Calculated properties

We ran HSE06 configuration-coordinate curves (equal parabolas), with PBE+U band edges corrected to HSE06 on the Hg center in Al$_{18}$Ga$_{18}$N$_{36}$ and found that its hole capture barrier is 0.763 eV.

When Li$_{2}$Cs$_{7}$Si$_{2}$O$_{8}$ [P$\bar{1}$] is calculated with DFT-PBE, the density ρ is 2.68 g/cm³, the energy above the lowest-energy combination of other phases is -6 meV per atom, the cohesive energy is 4.17 eV/atom and the DOS(E$_{F}$) is 0.14 per eV per atom.

When TiZnLa$_{2}$O$_{6}$ [R$\bar{3}$] is calculated with DFT-HSE06, the calculated minimum direct band gap is 4.85 eV. Experimentally, TiZnLa2O6 (P21/c) has a band gap of 3.9 eV (powder, diffuse reflectance).

We ran DFT (LDA) on AlInPd$_{2}$ [P2$_{1}$] and found that its density ρ is 9.50 g/cm³ and its DOS(E$_{F}$) is 0.29 per eV per atom.

When the Pb$_{3}$Ca (111) surface [Pm$\bar{3}$m] is calculated with r2SCAN+rVV10, the surface energy is 0.60 J m⁻².

We ran r2SCAN+rVV10 on Au$_{4}$Ag$_{3}$Pd$_{2}$ [C2/m] and found that its density ρ is 14.80 g/cm³, its energy above the lowest-energy combination of other phases is 34 meV per atom, its cohesive energy is 3.82 eV/atom and its DOS(E$_{F}$) is 0.32 per eV per atom.

We ran DFT-r2SCAN on Cu$_{4}$CsTeSe$_{2}$ [P2$_{1}$/m] and found that its volume per atom is 22.5 Å^3/atom.

We ran DFT-r2SCAN on ZnPdP [Pnma] and found that its volume per atom is 15.2 Å^3/atom.